Formula; Symmetry; Case; Functional; Result; observed
BaTa2O3(AsO4)2; R-3m; neutral V_O; DFT (r2SCAN); vacancy-induced change in total magnetic moment 0.00 μB; -
TlAlSe2; I4/mcm; -; HSE06+D3; "calculated E_g^dir 0.87 eV; density 6.55 g/cm^3"; -
potassium lead tribromide (KPbBr3); R-3; -; r²SCAN+rVV10; V/N 37.9 Å^3/atom; -
Nd2ZrC2Se; P63/mmc; (11-23) surface; DFT (r2SCAN); γ_surf 1.09 J/m2; -
MoSe2–WSe2 alloy (10% WSe2) doped with Nb to 10^19.2 cm⁻³ and grown at 875 °C at anion share 0.75; -; -; VASP (PBEsol with hybrid band edges); "acceptor level measured from the valence-band edge 0.146 eV; decimal logarithm of the solubility in atoms per cubic centimetre 20.55; supersaturation Δμ -0.713 eV"; -
KNa3HgO3; P4/nmm; -; DFT (r2SCAN); V/N 18.1 Å^3/atom; -
Sm2O3; Cmc21; -; DFT (r2SCAN); ΔH_f -3.69 eV per atom; Sm2O3 (phase not stated): formation enthalpy -1823 kJ/mol (298 K)
LiSrAsS4; I-4; -; r²SCAN+rVV10; net magnetic moment μ 0.00 Bohr magnetons per atom; -
tungstic oxide (WO3); P31m; -; DFT (r2SCAN); ΔH_f -2.30 eV per atom; WO3 (P21/c): formation enthalpy -842.9 kJ/mol
cubic cesium strontium chloride; -; -; r²SCAN+rVV10; net magnetic moment μ 0.00 Bohr magnetons per atom; -
HfO2: polar orthorhombic HfO2 with 1 La, 1 O, 1 Y and 2 H added, and 2 Hf removed, in charge state −2, structure 19bc73; -; -; our DFT code (PBEsol); energy difference ΔE with respect to the starting configuration -1.84 eV; -
Bi2TeO6; Cmce; (131) surface; the study of adsorption in HSE06+D4 (starting from r²SCAN's structures); adsorption energy of hydrogen from HSE06 with the D4 dispersion correction -1.74 eV; -
CuGa5Se8; P-42m; -; DD-r²SCANH with spin-orbit coupling; DD-r2SCANH minimum direct gap minus fundamental gap 0.04 eV; -
CeBe2N2; I4/mmm; -; DFT (r2SCAN); "maximum on-site magnetic moment 1.24 μB; saturation magnetization 0.00 T; abs(P(E_F)) 0.0 %"; -
BaSrPt2; Pmmn; -; r²SCAN+rVV10; "density 9.30 g/cm^3; cohesive energy of the solid 4.91 eV per atom; D(E_F) 0.134 per eV per atom"; -
Re3P7; Im-3m; -; DFT (r2SCAN); V/N 14.6 Å^3/atom; -